Computed values

ilmenite NiTiO3 was studied in PBE+D3 (remark: D3 may have made this false), where its unit cell dimension a equals 5.038 Å and its lattice parameter c equals 13.693 Å. Measurements on it find a = 5.028, c = 13.812 Å (powder, X-ray diffraction). Within r2SCAN, Li2Pt3B (P4332) is found to have a unit cell dimension a of 6.789 Å. When it is measured, a = 6.755 Å. Within rVV10, rock salt LiH is found to have a unit cell dimension a of 4.000 Å. When it is measured, a = 4.085 Å (rock salt, X-ray diffraction). Within BEEF-vdW, bixbyite Dy2O3 is found to have a unit cell dimension a of 10.714 Å. Measurements on it find a = 10.665 Å (cubic C-type (bixbyite)). Within PBE+D3, rock salt HfN (Fm-3m) is found to have a unit cell dimension a of 4.517 Å. When it is measured, a = 4.526 Å (cubic). Within RPBE, SbTeI (C2/m) (remark: it relaxed far from the starting structure) is found to have a unit cell dimension a of 17.957 Å, a unit-cell parameter b of 4.397 Å, a lattice parameter c of 11.353 Å and an angle between the a and c axes of 136.40 degrees. When it is measured, a = 13.698, b = 4.229, c = 9.191 Å (monoclinic, single crystal, single-crystal XRD, on the paper's own axes). Within vdW-DF2, diaoyudaoite (NaAl11O17) is found to have a unit cell dimension a of 5.706 Å and a lattice parameter c of 22.977 Å. In experiments on NaAl11O17 (P63/mmc), a = 5.59, c = 22.53 Å (β-alumina, composition Na2O·(8-11)Al2O3). Within vdW-DF-cx, α-Co (P63/mmc) is found to have a unit cell dimension a of 2.463 Å and a lattice parameter c of 3.977 Å. In the lab, it shows a = 2.507, c = 4.069 Å (X-ray diffraction).